{"compound": "GeSi4C", "space_group": "Imm2", "system": "uniaxial strain ∥ [010]: +2.4%, transverse dimensions constant", "method": "r²SCAN", "calculated band gap [eV]": 0.00}
{"compound": "Ge7S6Te", "space_group": "R-3m", "method": "PET-MAD-S 1.6 (machine-learned potential)", "lowest optical phonon frequency at Γ (imaginary shown as negative) [cm-1]": -144.2}
{"compound": "Ag6AsPS8", "space_group": "Pm", "system": "on the lattice of Ag6AsPSe8", "method": "PBEsol", "direction-averaged hole mass mh (harmonic mean) [mₑ]": 0.936}
{"compound": "SnNi5", "space_group": "R32", "system": "magnetic moments reversed on every other (10-10) plane", "method": "TM", "net spin moment [μB/atom]": 0.00}
{"compound": "bunsenite (NiO)", "system": "biaxially strained by +1.6% in the (001) plane", "measured": "NiO (Fm-3m): highest zone-centre phonon = 399 cm⁻¹ (at room temperature, by infrared reflectivity, on a single crystal)", "method": "PBEsol", "remark": "not the ground state; doubtful; without LO-TO splitting", "highest phonon wavenumber at q = 0 (without LO–TO splitting) [cm-1]": 379}
{"compound": "Ni2AgCu5", "space_group": "I4/mmm", "method": "PBEsol", "volume per atom [Å3/atom]": 11.7}
{"compound": "ordered Sr0.2Ca0.8Ag", "space_group": "P4/mmm", "system": "biaxially strained by +0.5% in the (001) plane", "method": "PET-OMat-S (machine-learned potential)", "elastic strain energy [meV/atom]": 0.180, "average in-plane stress (tensile positive) [GPa]": 0.218}
{"compound": "Pt3CoFe4B4", "space_group": "Amm2", "method": "PBEsol", "net spin moment [μB/atom]": 0.82}
{"compound": "Ag2CdSiSTe3", "space_group": "P1", "system": "P1 order with 50% unlike pairs", "method": "HSE06", "calculated band gap [eV]": 1.01}
{"compound": "Ir2La", "space_group": "Fd-3m", "method": "PBEsol+D3(BJ)", "Poisson's ratio from the Hill-averaged bulk and shear moduli": 0.328, "polycrystalline longitudinal sound velocity [km s⁻¹]": 4.462, "polycrystalline transverse sound velocity [km s⁻¹]": 2.258, "ΘD (elastic) [K]": 287.5}
{"compound": "Cr6CSe2", "space_group": "C2/m", "method": "PBEsol", "E_form [eV per atom]": -0.02}
{"compound": "Ta2O5", "space_group": "C2/m", "system": "-1.5% biaxial strain in the (010) plane", "method": "WC", "me* [mₑ]": 0.68}